According to PET-MAD-S 1.6 (machine-learned potential), HfZr in P-6m2 (+1% biaxial strain in the (0001) plane) has a cell volume per atom of 23 Å3/atom.

At the rigid-ion Morse (force field) level, GeSi2O6 in C2 (-0.75% biaxial strain in the (001) plane) shows a cell volume per atom of 14 Å3/atom.

According to DFT-LDA, In5GaAs6 in P-4m2 (external pressure of 0.5 GPa) has a cell volume per atom of 26 Å3/atom.

At the PET-MAD-S 1.6 (machine-learned potential) level, Ba2HfS4 in I4/mmm (-0.75% biaxial strain parallel to (100)) shows a cell volume per atom of 27 Å3/atom.

At the GFN1-xTB (tight binding) level, Ti4MoN5 in C2/m (-1% biaxial strain parallel to (001)) shows a cell volume per atom of 9 Å3/atom.

According to PET-OMat-S+D3(BJ) (machine-learned potential), In3GaTeSe3 in P3m1 (-3.6% uniaxial deformation along [1-100]) has a cell volume per atom of 29 Å3/atom.

At the vdW-DF-cx level, ScAuH2F2 in R3m shows a cell volume per atom of 13 Å3/atom.

According to PBE+D3(BJ), Mo4SSe3Te4 in P3m1 has a cell volume per atom of 21 Å3/atom.

At the SevenNet-l3i5 (machine-learned potential) level, Ta3NbO10 in Amm2 (+1.6% biaxial strain parallel to (001)) shows a cell volume per atom of 18 Å3/atom.

According to DFT (PBEsol), Co3Ni4Ge4 in P3m1 (+1% biaxial strain parallel to (11-20)) has a cell volume per atom of 12 Å3/atom.

According to PET-MAD-S 1.6 (machine-learned potential), Li2ScTaS4 in P2/m (-3% uniaxial deformation along [010]) has a cell volume per atom of 17 Å3/atom.

According to DFT-LDA, GaBSb2 in R3m has a cell volume per atom of 22 Å3/atom.

According to DFT (PBE), naquite (FeSi) (+1.6% uniaxial deformation along [001]) has a cell volume per atom of 11 Å3/atom.

At the DFT-LDA level, RuNiSi4 in P4/mmm shows a cell volume per atom of 14 Å3/atom.

At the DFT (PBE) level, NaCo5O3F5 in Cm (+1.5% uniaxial strain along [010]) (remark: not the ground state) shows a cell volume per atom of 12 Å3/atom.

At the PET-OMat-S (machine-learned potential) level, WRu in P4/mmm shows a cell volume per atom of 15 Å3/atom.

At the MACE-MPA-0 (machine-learned potential) level, Ti2TaVS8 in Cmm2 shows a cell volume per atom of 19 Å3/atom.

Experiment gives Ta5N6 (P63/mcm) a volume of 10.92 Å³/atom (diffraction). According to DFT (PBE), Ta5N6 in P63/mcm has a cell volume per atom of 11 Å3/atom.

According to PET-OMAD-S (machine-learned potential), SrZn2As2 in P-3m1 has a cell volume per atom of 22 Å3/atom.

According to Stillinger-Weber (force field), Zn3SeTe2 in P3m1 has a cell volume per atom of 26 Å3/atom.

According to DFT (PBEsol), Li6CS in P-6m2 (+3% biaxial strain in the (0001) plane) (remark: doubtful) has a cell volume per atom of 13 Å3/atom.

According to DFT-LDA, CdSnAs2 in R-3m has a cell volume per atom of 22 Å3/atom.

At the DFT (PBE) level, V3NiAl2B in Fd-3m shows a cell volume per atom of 12 Å3/atom.

According to MACE-MPA-0 (machine-learned potential), GaAlSb2 in Pmc21 has a cell volume per atom of 30 Å3/atom.

In the lab, unstrained ScRu (Pm-3m) shows a volume of 16.43 Å³/atom (diffraction). According to r2SCAN meta-GGA, B2 ScRu in Pm-3m (+3% biaxial strain in the (111) plane) has a cell volume per atom of 17 Å3/atom.

Experiment gives CdCl2 (R-3m) a volume of 24.94 Å³/atom (diffraction). According to r2SCAN+rVV10, CdCl2 in R-3m has a cell volume per atom of 25 Å3/atom.

According to PBE+D3(BJ), CaSn2ZnO4 in P4mm (external pressure of 2 GPa) has a cell volume per atom of 15 Å3/atom.

According to PET-MAD-S 1.6 (machine-learned potential), HfTiCu2Ge2 in Cmmm has a cell volume per atom of 15 Å3/atom.

At the optB86b-vdW level, Li2MgZrO4 in I-4m2 shows a cell volume per atom of 10 Å3/atom.

When MnPd (P4/mmm) is measured, the volume is 14.84 Å³/atom (diffraction). At the DFT (PBEsol) level, MnPd in R-3m (remark: not the ground state) shows a cell volume per atom of 14 Å3/atom.

Measurements on unstrained SnSb2Te4 (R-3m) find a volume of 31.94 Å³/atom (diffraction). At the rev-vdW-DF2 level, SnSb2Te4 in R-3m (-3.6% uniaxial deformation along [11-20]) shows a cell volume per atom of 32 Å3/atom.

Measurements on ZnCO3 (R-3c) find a volume of 9.39 Å³/atom (diffraction). At the r2SCAN+D3(BJ)-ATM level, calcite-type ZnCO3 shows a cell volume per atom of 9 Å3/atom.